Computed values

Crystal & Symmetry & Case & Method & Remark & Result & experiment \\
\hline
β-nickel monoaluminide & - & with the lattice vectors of IrAl & LDA+SOC & - & magnetization M 0.00 μB per atom & - \\
InVO4 & Cmmm & - & PBEsol0 & - & theoretical minimum direct band gap 2.725 eV & - \\
WMo7 & P2/m & -1.2% biaxial strain in the (100) plane & DFT (LDA) & - & maximum first-shell W–neighbour separation r_max 2.737 angstrom; out-of-plane strain normal to (100) 1.321 % & - \\
cubic Rb₂KAsF₆ & Fm3̄m, cubic & - & DFT-PBEsol & - & harmonic mean of the directional hole effective masses 1.929 mₑ & - \\
tetragonal Ba₂VNbO₆ & P4/mmm, tetragonal & under uniaxial strain of -1.5% in the [001] direction & DFT-PBEsol & - & magnetization M 0.15 μB per atom & - \\
monoclinic Ge₂BiSb₃Te₈ & Pm, monoclinic & +2% biaxial strain in (001), no Poisson relaxation & rev-vdW-DF2 & - & strain-induced change in total energy 6.949 meV/atom; average in-plane stress (σxx + σyy)/2 (tensile > 0) 1.715 GPa & - \\
Hg5STe4 & R3m & - & DFT (LDA) & - & calculated density 8.077 g/cm³; mean nearest-neighbour (NN) spacing 2.713 angstrom; a-axis length 4.480 angstrom; unit cell dimension c 54.84 angstrom; average distance from the Hg site to its 4 nearest neighbors 2.746 angstrom & - \\
monoclinic In₃BP₂As₂ & Cm, monoclinic & - & DFT (r2SCAN) & doubtful: it includes the strain energy of another functional's geometry & ΔHf -0.13 eV per atom & - \\
tetragonal Ce₂MnN₂Cl₂ & I4/mmm, tetragonal & under uniaxial strain of +3% in the [001] direction & DFT-PBEsol & - & mean transverse strain ε_trans -0.358 % & - \\
monoclinic Na₆SnWO₈ & P2, monoclinic & - & DFT-PBEsol & - & volume per atom 12.3 Å^3/atom & - \\
trigonal VSnS₃Se & P3m1, trigonal & - & PBE+D3(BJ) & - & magnetization M 0.18 μB per atom & - \\
type-VIII clathrate silicon & - & +3.6% [001] uniaxial strain, lateral dimensions fixed & HSE06@PBE & - & theoretical minimum direct band gap 1.828 eV & Si (Fd-3m): smallest direct gap = 3.29 eV (at 300 K, by electroreflectance, on a single crystal) \\
rhombohedral WRu₃O₈ & R3̄, rhombohedral & - & DFT-PBEsol & - & volume per atom 9.6 Å^3/atom & - \\
orthorhombic ordered NiGe₀.₅Si₀.₅ & Pmm2, orthorhombic & - & PET-OMat-S (machine-learned potential) & - & volume per atom 12.4 Å^3/atom & - \\
monoclinic CrMoB₈ & C2/m, monoclinic & +3% biaxial strain in (010), no Poisson relaxation & DFT-PBE & - & theoretical VBM–CBM gap 0.00 eV & - \\
orthorhombic W₃SeO₁₂ & Pmm2, orthorhombic & - & PBE0 & - & theoretical minimum direct band gap 3.139 eV & - \\
cubic potassium hexabromoselenate & Fm3̄m, cubic & under uniaxial strain of +1% in the [110] direction & MACE-MPA-0+D3(BJ) (machine-learned potential) & - & volume per atom 32.3 Å^3/atom & unstrained K2SeBr6 (Fm-3m): volume = 30.91 Å³/atom (diffraction) \\
ZnF2 & Pnma & at 2.5 GPa & DFT-PBEsol & - & H − H_rutile 102.3 meV/atom & - \\
monoclinic Co₅Ni & P2/m, monoclinic & (001) biaxial strain, ε = +1.5% & DFT (LDA) & - & magnetization M 1.43 μB per atom & - \\
monoclinic Li₂AgNiO₃ & Pm, monoclinic & - & PBE+U & - & ΔHf -1.23 eV per atom & - \\
ordered W₀.₅Mo₀.₅Te₂ & - & ultrathin sheet, -2% in-plane biaxial strain & Stillinger-Weber (force field) & - & lowest ω_opt(Γ) (< 0 if imaginary) 88.08 cm^-1 & - \\
ZnS & P3m1 & - & GLLB-SC & - & harmonic mean of the directional hole effective masses 0.428 mₑ & ZnS (phase not stated): hole mass = 0.58 m_e (300 K, zincblende and wurtzite not distinguished) \\
orthorhombic CuAlNBr & I2₁2₁2₁, orthorhombic & +1.6% biaxial strain in (001), no Poisson relaxation & DFT-PBEsol & - & theoretical minimum direct band gap 0.813 eV & - \\
CaLaAlO4 & I4mm & - & DFT-PBEsol & - & harmonic mean of the directional hole effective masses 1.402 mₑ; Hill shear modulus 91.51 GPa; VRH Young's modulus 232.3 GPa; elastic stiffness coefficient c11 281.2 GPa; elastic stiffness coefficient c12 93.70 GPa & - \\